Computed values

formula, space group, case, method, remark, result, experimental value
InO3Sc, "R32, no. 155", -, PBE, doubtful, hole mass (harmonic mean over directions) 1.496 m_e, -
MnFePt3Ni3, P-4m2, -, r2SCAN, -, volume 13.1 Å³/atom, -
Sc5AlIn2N8, P2, -0.75% biaxial strain in the (001) plane, PBEsol, -, longest distance from In to its first shell of neighbours 2.405 Å; strain normal to the (001) plane 0.356 %, -
rock-salt AgCl, Fm-3m, -, PBEsol, -, Poisson's ratio (Hill average) 0.435; longitudinal speed of sound in a polycrystal 3.380 km/s; transverse speed of sound in a polycrystal 1.145 km/s; elastic Debye temperature 142.5 K, "Poisson's ratio 0.414 (isotropic average of measured elastic constants), longitudinal speed of sound 3.132 km/s (rock salt, 293 K, Hill average of single-crystal constants, ultrasonic pulse), transverse speed of sound 1.194 km/s (rock salt, 295 K, Hill average of single-crystal elastic constants, ultrasonic pulse), Debye temperature 180 K"
Li2NbO6P, "R3, no. 146", -, PBE, -, density 3.941 g/cm³; mean distance to the nearest neighbour 1.820 Å; lattice constant a 4.955 Å; lattice constant c 13.90 Å; mean distance from the P site to its 6 nearest neighbours 1.742 Å, -
TaNbWC3, P3m1, -1.5% uniaxial strain along [0001], PBEsol, "doubtful: the k-mesh, or the interpolation on it, may be too coarse", density of states within about 0.2 eV of the Fermi level 0.379 states/eV per atom, -
CdSe2Te2Zn3, "Pm, no. 6", -, PBEsol, doubtful, hole mass (harmonic mean over directions) 0.461 m_e, -
N2ScY, "P4/mmm, no. 123", at the lattice parameters of GdYN2, PBEsol, -, calculated band gap 0.16 eV, -
Se5TaV, "I4mm, no. 107", at 8 gigapascals, SevenNet-0 (machine-learned potential), -, volume 22.8 Å³/atom, -
Au2InSn, "P4/mmm, no. 123", -, PET-OMat-S (machine-learned potential), doubtful: it relaxed to a cell whose proportions differ from the given one's by over 8%, lowest optical phonon at the zone centre (negative if imaginary) 10.86 cm⁻¹, -
ScCrH2, Pmmm, +1% uniaxial strain along [001], PBEsol, -, longest distance from H to its first shell of neighbours 1.983 Å; mean transverse strain -0.314 %, -
rubidium fluorosulfite, "P2_1/m, no. 11", ε_biax = +1% in the (001) plane, mBJ, doubtful, hole mass (harmonic mean over directions) 6.748 m_e, -
Ga2MnTi, "Cmmm, no. 65", ε_biax = +2.25% in the (001) plane, LDA, -, net magnetic moment 0.55 μB/atom, -
zirconium(IV) chloride, "P2/c, no. 13", at 1.5 gigapascals, GW (G0W0 from PBE), -, calculated smallest direct gap 5.606 eV, -
Cs3RbLi2In2Cl12, R3m, -, r2SCAN, -, volume 27.8 Å³/atom, -
vanadium(III) oxide chloride, -, "sheet, -2% equibiaxial in-plane strain", vdW-DF-C09, -, "density of states within about 0.2 eV of the Fermi level 0.981 states/eV per atom; spin polarisation near the Fermi level 100 %; largest spin moment on one atom 1.891 μB; energy relative to the unstrained cell 6.480 meV/atom; mean in-plane stress, positive in tension -1.712 N/m", -
Nb2WMoS8, Cm, -2.4% biaxial strain in the (100) plane, LDA, -, calculated band gap 0.00 eV, -
In4MgO8Zn, "F-43m, no. 216", -, LDA, doubtful, hole mass (harmonic mean over directions) 1.585 m_e, -
S2YZr, "R-3m, no. 166", -, PBEsol, -, density of states within about 0.2 eV of the Fermi level 0.483 states/eV per atom; mean Fermi velocity 7.192 10⁵ m/s, -
Pb2NbTiO6, R3m, -, r2SCAN, -, density of states within about 0.2 eV of the Fermi level 0.263 states/eV per atom, -
Cs2TiGe3O9, P63/m, +0.75% biaxial strain in the (0001) plane, PET-MAD-S 1.6 (machine-learned potential), -, "energy relative to the unstrained cell 0.691 meV/atom; mean in-plane stress, positive in tension 0.915 GPa", -
WReS2Te2, P-6m2, -, LDA, doubtful: it includes the strain energy of another functional's geometry, formation energy -0.36 eV/atom, -
TaTiRu3Co3, P4mm, -, r2SCAN, -, calculated band gap 0.00 eV, -
Au5Sn, "R32, no. 155", under uniaxial strain of -1% in the [11-20] direction, PBE, -, lattice constant a 5.205 Å; lattice constant c 14.60 Å; density 16.19 g/cm³; mean distance to the nearest neighbour 2.937 Å; shortest distance from Sn to its first shell of neighbours 2.972 Å; longest distance from Sn to its first shell of neighbours 3.018 Å, "unstrained Au5Sn (ζ', hcp, R32): density 17.08 g/cm³; unstrained Au5Sn (R32): a = 5.092, c = 14.333 Å (diffraction)"